{"compound": "In3Al2AsSb4", "space_group": "R3m", "system": "-1.5% biaxial strain in the (0001) plane", "method": "HSE", "theoretical minimum direct band gap [eV]": 0.352}
{"compound": "Al3As2Sb", "space_group": "P3m1, No. 156", "system": "at 4 GPa", "method": "B3LYP", "theoretical minimum direct band gap [eV]": 1.742}
{"compound": "Ga2Al2As3Sb", "space_group": "Cmm2, No. 35", "system": "+1% uniaxial strain along [010]", "method": "HSE", "theoretical minimum direct band gap [eV]": 1.096, "elastic strain energy [meV atom⁻¹]": 0.811, "σ (uniaxial, tension positive) [GPa]": 1.058}
{"compound": "Heusler ZrRu2Sn", "system": "-1% biaxial strain in the (001) plane", "method": "HISS", "remark": "doubtful", "theoretical minimum direct band gap [eV]": 0.819}
{"compound": "Cd2Zn2S3Se", "space_group": "R3m, No. 160", "method": "evGW0@r2SCAN", "theoretical minimum direct band gap [eV]": 2.431}
{"compound": "delafossite copper aluminum oxide", "space_group": "R-3m, No. 166", "system": "+1.5% biaxial strain in the (10-10) plane", "method": "AM05+U", "theoretical minimum direct band gap [eV]": 3.365}
{"compound": "Te4Sb3AsCl4", "space_group": "Cm, No. 8", "system": "-1% biaxial strain in the (001) plane", "method": "DD-RSH-CAM", "theoretical minimum direct band gap [eV]": 1.259}
{"compound": "Cs3PO2S2", "space_group": "Imm2, No. 44", "method": "HSE", "theoretical minimum direct band gap [eV]": 4.220}
{"compound": "platinum disulfide", "space_group": "P6_3mc, No. 186", "system": "on the lattice of SnS2", "method": "HSE06+D3(BJ)", "theoretical minimum direct band gap [eV]": 1.989}
{"compound": "Ba2ZrTiO6", "space_group": "Fm-3m, No. 225", "system": "-0.75% uniaxial strain along [111]", "method": "HSE", "theoretical minimum direct band gap [eV]": 3.843}
{"compound": "GaAl3BAs5", "space_group": "R3m, No. 160", "system": "-2.25% biaxial strain in the (0001) plane", "method": "r2SCAN+D3(BJ)-ATM", "theoretical minimum direct band gap [eV]": 0.638}
{"compound": "Sn6STe5", "space_group": "C2/m, No. 12", "system": "on the lattice of Pb6STe5", "method": "HSE", "theoretical minimum direct band gap [eV]": 0.294}
{"compound": "Pb3MgSe4", "space_group": "R-3m, No. 166", "method": "LC-ωPBE", "theoretical minimum direct band gap [eV]": 5.518}
{"compound": "Al2PSb", "space_group": "P3m1, No. 156", "system": "-3% uniaxial strain along [11-20]", "method": "WC", "theoretical minimum direct band gap [eV]": 0.160}
{"compound": "TlNbOBr4", "space_group": "C2", "system": "at 3 GPa", "method": "RS-DDH", "theoretical minimum direct band gap [eV]": 2.058}
{"compound": "Cs4SiGeS6", "space_group": "Cm, No. 8", "system": "at 2 GPa", "method": "LDA", "theoretical minimum direct band gap [eV]": 2.455}
{"compound": "AgBiOSe", "space_group": "P4/nmm", "system": "+1.5% biaxial strain in the (110) plane", "method": "r²SCAN", "theoretical minimum direct band gap [eV]": 0.854}
{"compound": "AgTaCl6", "space_group": "R-3, No. 148", "system": "+1.5% biaxial strain in the (0001) plane", "method": "HSE", "theoretical minimum direct band gap [eV]": 3.385}
{"compound": "Al5PBi2Sb2", "space_group": "R3m", "system": "-0.8% biaxial strain in the (0001) plane", "method": "HISS", "theoretical minimum direct band gap [eV]": 0.817, "elastic strain energy [meV atom⁻¹]": 1.496, "average in-plane stress (tensile positive) [GPa]": -1.082}
{"compound": "Cd7Se5Te2", "space_group": "R3m, No. 160", "method": "HSE", "theoretical minimum direct band gap [eV]": 0.921}
{"compound": "LiSr2LaSe4", "space_group": "P2/m", "method": "HSE", "theoretical minimum direct band gap [eV]": 2.250, "hole effective mass (harmonic mean over directions) [m0]": 0.730, "isotropic shear modulus μ (Hill approximation) [GPa]": 26.10, "modulus of elasticity (Hill average) [GPa]": 65.33, "Poisson's ratio (Voigt–Reuss–Hill average)": 0.252, "polycrystalline P-wave velocity [km s⁻¹]": 4.129}
{"compound": "HOF", "space_group": "P2_12_12_1, No. 19", "method": "DD-r2SCANH", "theoretical minimum direct band gap [eV]": 11.06}
{"compound": "In4Ga3P3As4", "space_group": "R3m, No. 160", "system": "+3% uniaxial strain along [0001], other dimensions held", "method": "PBE0", "theoretical minimum direct band gap [eV]": 1.031, "elastic strain energy [meV atom⁻¹]": 9.439, "σ (uniaxial, tension positive) [GPa]": 3.976}
{"compound": "defect chalcopyrite cadmium thioaluminate", "space_group": "I-4, No. 82", "method": "DD-r2SCANH", "theoretical minimum direct band gap [eV]": 4.801, "measured": "optical gap 3.94 eV (assuming a direct transition, at 85 K, from optical transmittance and reflectance, on a single crystal)"}
{"compound": "silver metaborate", "space_group": "C2/c, No. 15", "method": "evGW@r2SCAN", "theoretical minimum direct band gap [eV]": 4.259}
{"compound": "Hf2ZrTiO8", "space_group": "Cmm2, No. 35", "method": "DSH", "theoretical minimum direct band gap [eV]": 5.340}
{"compound": "Cs2Pb2O3", "space_group": "R-3m, No. 166", "method": "r2SCAN0", "theoretical minimum direct band gap [eV]": 2.878}
{"compound": "BeZnSnPbP4", "space_group": "I-4, No. 82", "method": "HISS", "theoretical minimum direct band gap [eV]": 1.480, "hole effective mass (harmonic mean over directions) [m0]": 0.214}
{"compound": "cinnabar-type HgSe", "space_group": "P3221", "system": "+3% biaxial strain in the (11-20) plane, other dimensions held", "method": "HSE06+D3(BJ)", "theoretical minimum direct band gap [eV]": 1.545, "elastic strain energy [meV atom⁻¹]": 9.627, "average in-plane stress (tensile positive) [GPa]": 1.785, "measured": "unstrained HgSe (F-43m): band gap 0.0 eV (zero-gap material)"}
{"compound": "orthorhombic LaScO3", "space_group": "Pnma", "method": "DD-RSH-CAM", "theoretical minimum direct band gap [eV]": 7.358, "measured": "band gap 6.0 eV (onset of optical conductivity)"}
{"compound": "InB4N5", "space_group": "I-4m2, No. 119", "method": "GW (G0W0@r2SCAN)", "theoretical minimum direct band gap [eV]": 2.831}
{"compound": "FrLaO2", "space_group": "P6_3/mmc, No. 194", "method": "HSE03+SOC", "theoretical minimum direct band gap [eV]": 3.799}